DFT results

DFT (LDA) run on WAl (No. 227), (001) surface plane, t_film = 10.9 Å (remark: doubtful) finished: density of states within about 0.2 eV of the Fermi level = 0.567 states/eV per atom
B3LYP run on monoclinic Ba2BiTaO6, Ga_Bi defect, 1 in every 4 substituted finished: computed widest gap near the Fermi level = 4.697 eV, computed gap between filled and empty levels = 4.697 eV [expt.: Ba2BiTaO6 (R-3): band gap = 3.2 eV (film, 40 nm, optical absorption)]
HISS run on Rb2NaRhF6 (No. 225), (110) surface plane, t_film = 6.0 Å finished: computed band gap = 5.6 eV
r²SCAN+SOC run on Ba2Pt6GaAs (No. 166), (11-20) surface plane, t_film = 10.0 Å finished: work function = 4.2 eV
DFT-PBEsol run on TiCrIr6 (P4/mmm) finished: lattice constant a = 5.383 Å, lattice constant c = 3.798 Å
DFT-PBEsol run on TaPt2Si3, (010)-oriented film, roughly 9 angstroms thick, using the ordered phase's crystallographic axes finished: work function = 4.1 eV
MACE-MPA-0+D3(BJ) (machine-learned potential) run on KNaTa2O6 (No. 225), Ca_Na defect, 1 in every 4 substituted finished: substitution energy = -2.3 eV
DFT (LDA) run on Zr3NiCu2Al3 (No. 189), (10-10) surface plane, t_film = 22.5 Å (remark: doubtful: it includes the strain energy of another functional's geometry) finished: surface energy = 2.3 J/m²